Calculated properties

At the r²SCAN level, tetragonal Ga2CuV (P4/mmm) shows a volume of 13.3 Å³/atom. At the DFT-LDA level, monoclinic HgSrRb2F6 (P21/c) shows a volume of 17.8 Å³/atom. According to r²SCAN, trigonal phosphoryl nitride (PON) (P32) has a volume of 11.2 Å³/atom. According to r²SCAN, spinel Sc2ZnO4 has a volume of 11.9 Å³/atom. At the r²SCAN level, tetragonal dilithium sulfate (Li2SO4) (I-42m) shows a volume of 11.4 Å³/atom. When Li2SO4 (P21/c) is measured, the volume is 11.70 Å³/atom (diffraction). According to r²SCAN, cubic InBiBa2O6 (Fm-3m) has a volume of 15.2 Å³/atom. At the GGA-PBEsol level, antiperovskite CdNi3C (Pm-3m) shows a volume of 11.0 Å³/atom. According to GGA-PBE, cubic Ru2TiLu (Fm-3m) has a volume of 16.5 Å³/atom. According to GGA-PBE, orthorhombic IrTi (Cmcm) has a volume of 15.6 Å³/atom. Experimentally, IrTi (P4/mmm) has a volume of 14.74 Å³/atom (diffraction). At the r²SCAN level, tetragonal zinc disulfide (ZnS2) (P-421m) shows a volume of 21.4 Å³/atom. According to r²SCAN, NdNiSb (P63/mmc) has a volume of 22.7 Å³/atom. According to GGA-PBE, hexagonal BeLiSi (P63/mmc) has a volume of 12.6 Å³/atom. According to r2SCAN+rVV10, monoclinic Cs3TeI (P21/m) has a volume of 55.8 Å³/atom. According to HSE06+D3, monoclinic In2CuSe3I (Cm) has a volume of 27.4 Å³/atom. According to HSE06+D3, triclinic Zn2P2SeS5 (P-1) has a volume of 19.4 Å³/atom. At the r2SCAN+rVV10 level, orthorhombic W2Ba5O11 (Immm) shows a volume of 16.2 Å³/atom.